{"formula": "hcp magnesium", "experiment": "volume 23.79 Å³/atom (diffraction)", "xc": "EAM (force field)", "atomic volume [Å³ per atom]": 23}
{"formula": "CaMg5Se6", "sg": "C2/m", "case": "+1.6% biaxial strain in the (100) plane", "xc": "HSE06", "calculated E_gap [eV]": 2.8}
{"formula": "Co1 Ir1 Si2 Sr2", "sg": "P-4m2", "xc": "LDA", "enthalpy of formation [eV/atom]": -0.7}
{"formula": "HfIr6Sn", "sg": "P4/mmm", "xc": "vdW-DF2", "N(E) within ~0.2 eV of EF [states/eV per atom]": 0.753}